Calculated properties

1. spherocobaltite (cobalt carbonate): r2SCAN formation energy per atom -1.38 eV atom⁻¹; vs observed: formation enthalpy = -713 kJ/mol, or -1.478 eV/atom (298 K)
2. C15 LuAl2: B3LYP formation energy per atom -0.54 eV atom⁻¹
3. ZnCr2Se4 [#227]: SCAN formation energy per atom -0.84 eV atom⁻¹
4. filled skutterudite CeFe4P12: r2SCAN0 formation energy per atom -0.37 eV atom⁻¹
5. rocksalt yttrium nitride [#225]: vdW-DF2 formation energy per atom -1.85 eV atom⁻¹; vs observed: formation enthalpy = -71.5 kcal/mol (fcc, 298 K)
6. indium(III) chloride [#12]: MS2 formation energy per atom -1.19 eV atom⁻¹; vs observed: formation enthalpy = -128.5 kcal/mol (298 K)
7. HfPtSn [F-43m]: optB86b-vdW formation energy per atom -0.96 eV atom⁻¹
8. calcium metagermanate perovskite [#62]: HSE06 formation energy per atom -2.30 eV atom⁻¹; vs observed: CaGeO3 (triclinic, P-1): formation enthalpy = -1285.3 kJ/mol, or -2.6642 eV/atom (298 K)
9. cerium tritelluride [#63]: r2SCAN, corrected for spin-orbit coupling formation energy per atom -1.17 eV atom⁻¹
10. Heusler LiPd2Ge: MS2 formation energy per atom -0.62 eV atom⁻¹
11. cubic boron phosphide: HSE06 formation energy per atom -0.49 eV atom⁻¹; vs observed: formation enthalpy = -115.5 kJ/mol (298 K, fluorine combustion calorimetry)
12. orthorhombic silver chromate: PBE0 formation energy per atom -0.90 eV atom⁻¹; vs observed: formation enthalpy = -176.2 kcal/mol (298 K)